Simulation summary

Cd3SSe2 (space group Imm2) was studied in PBE, where its a-axis lattice constant equals 4.321 Å, its lattice constant b equals 12.97 Å, its cell length c equals 6.113 Å, its ρ_calc equals 5.110 g/cm^3 and its average nearest-neighbor distance equals 2.611 Å. Ag3In4 intermetallic (space group I4/mmm, #139) was studied in r2SCAN, where its cell volume per atom equals 22.0 Å³/atom. w-BN (space group P6_3mc, #186) was studied in rev-vdW-DF2, where its total energy with respect to the P63/mmc structure equals 11.61 meV per atom. KLi6Sc (space group R-3m) was studied in LAK (remark: doubtful: it includes the strain energy of another functional's geometry), where its formation energy per atom equals 0.19 eV per atom. sodium bismuth oxide (NaBiO3) (space group R3c, #161) was studied in LDA (remark: doubtful), where its hole effective mass (harmonic mean over directions) equals 6.250 m_e. Within PBE, lithium titanium oxide (Li4TiO4) (space group Cmcm, #63) (+0.5% axial strain in the [001] direction) (remark: doubtful: the k-points may have missed a band edge, or a crossing of bands) is found to have a CBM effective mass of 5.40 m_e. La2SbO2 (space group I4/mmm, #139) (same cell size and shape as La2BiO2) was studied in WC, where its calculated energy gap equals 0.00 eV. Experiment gives La2SbO2 (anti-ThCr2Si2 type tetragonal, I4/mmm) a band gap of 0.17 eV (film, optical absorption). Within HSE06@PBE, InB5N6 (space group P-62m, #189) is found to have a calculated energy gap of 3.62 eV. Within PBEsol, In2Ga4ScAlSe12 (space group P1) is found to have a formation energy per atom of -0.63 eV per atom. Within MACE-MPA-0 (machine-learned potential), rubidium potassium platinum iodide (RbKPtI6) (space group F-43m, #216) is found to have a Voigt–Reuss–Hill shear modulus of 4.37 GPa, a Young's modulus E in the Hill approximation of 11.34 GPa, a C11 of 14.03 GPa, a C12 of 7.02 GPa, a C44 of 5.06 GPa and a VRH Poisson's ratio of 0.298. Within GFN1-xTB (tight binding), 2H-WS2 (remark: doubtful: it relaxed to a cell whose proportions differ from the given one's by over 8%) is found to have a C33 of 81.80 GPa, a C44 of 12.33 GPa and a VRH Poisson's ratio of 0.256. A-La2O3 (+1.5% axial strain in the [1-100] direction) was studied in PBEsol, where its mean strain normal to the load axis equals -0.609 %.